According to r2SCAN, RhIrO4 (Cmmm) has a lattice constant a of 6.338 Å, a lattice constant b of 6.391 Å, a lattice constant c of 3.137 Å, a density of 9.386 g/cm³, a mean distance to the nearest neighbour of 1.957 Å and a shortest distance from O to its first shell of neighbours of 1.938 Å.
According to PBE+D3(BJ), YSbTe4 (P-6m2) has a density of 6.288 g/cm³, a mean distance to the nearest neighbour of 3.052 Å, a lattice constant a of 4.226 Å, a lattice constant c of 12.31 Å and a mean distance from the Y site to its 6 nearest neighbours of 3.016 Å.
At the PBE level, Fe3SnGe (R3m) (-2.25% biaxial strain in the (0001) plane, other dimensions held) shows a density of states within about 0.2 eV of the Fermi level of 0.630 states/eV per atom, a spin polarisation near the Fermi level of 7.40 %, a largest spin moment on one atom of 2.046 μB, an energy relative to the unstrained cell of 17.25 meV/atom and a mean in-plane stress, positive in tension of -8.464 GPa.
According to PET-OMat-S (machine-learned potential), MgCdAsCl (P3m1) has a bulk modulus of 29 GPa.
At the MACE-MPA-0 (machine-learned potential) level, HfZr2GeO8 (C222) shows a volume of 13.7 Å³ per atom.
According to PBE, NbTaSi2 (Pmm2) (remark: doubtful: it includes the strain energy of another functional's geometry) has a formation energy of -0.30 eV per atom.
According to PBE, rutile GeO2 (P42/mnm) has a Poisson's ratio (Hill average) of 0.245, a longitudinal speed of sound in a polycrystal of 7.895 km/s, a transverse speed of sound in a polycrystal of 4.590 km/s and an elastic Debye temperature of 710.5 K. In experiments on GeO2 (P42/mnm), the Poisson's ratio is 0.26 (tetragonal), the longitudinal speed of sound is 8.56 km/s (rutile, 298 K), the transverse speed of sound is 4.9 km/s (rutile, 298 K) and the Debye temperature is 870 K (tetragonal).
According to rVV10, FeC2N2S2 (P-1) (+1.6% biaxial strain in the (001) plane) has a largest spin moment on one atom of 1.607 μB, an energy relative to the unstrained cell of 2.694 meV/atom and a mean in-plane stress, positive in tension of 1.702 GPa. In the lab, unstrained FeC2N2S2 (C2/m) shows an ordered moment of 4.95 μB (for Fe, 10 K, neutron powder diffraction).
According to r2SCAN, PtNi2Fe3 (P3m1) has a density of states within about 0.2 eV of the Fermi level of 0.743 states/eV per atom, a spin polarisation near the Fermi level of -65.86 % and a largest spin moment on one atom of 3.055 μB.
According to PBE, ordered Ge0.75Sn0.25 (P-3m1) has a formation energy of 0.05 eV per atom.
According to PBE, ilmenite sodium bismuthate has a lattice constant a of 5.673 Å, a lattice constant c of 16.28 Å, a density of 6.146 g/cm³, a mean distance to the nearest neighbour of 2.182 Å, a shortest distance from Bi to its first shell of neighbours of 2.130 Å and a longest distance from Bi to its first shell of neighbours of 2.179 Å. Experiment gives it a = 5.56, c = 16.02 Å (diffraction) and a density of 6.5 g/cm³ (given as relative density).
According to r2SCAN, WS3 (tungsten trisulfide) (Pm-3m) (remark: without LO-TO splitting) has a highest zone-center phonon frequency of 356 cm⁻¹.
At the PBE+D3(BJ) level, portlandite CaH2O2 (+4.5% biaxial strain in the (0001) plane) (remark: without LO-TO splitting) shows a highest zone-center phonon frequency of 3710 cm⁻¹. As measured, unstrained CaH2O2 (portlandite, P-3m1) has a highest zone-centre phonon of 3640 cm⁻¹ (powder, FTIR transmittance in KBr pellet).
At the PW91 level, ordered Hf0.5Zr0.5NbO4 (Pmm2) (+1% biaxial strain in the (001) plane, other dimensions held) (remark: doubtful: the average over energy may be far from the value at the Fermi level itself, and can even change the other way) shows a density of states within about 0.4 eV of the Fermi level of 0.501 states/eV per atom.
At the PBE level, a 2D sheet of SrBi2O4 (+1.5% biaxial strain in its plane) shows a mean electron effective mass of 0.75 electron masses.
According to PBEsol, TiBiFe2O6 (R3) (+0.8% uniaxial strain along [1-100]) (remark: not the ground state) has a density of states within about 0.2 eV of the Fermi level of 0.572 states/eV per atom, a spin polarisation near the Fermi level of -99.29 %, a largest spin moment on one atom of 3.494 μB, an energy relative to the unstrained cell of 0.328 meV/atom and a uniaxial stress, positive in tension of 1.200 GPa.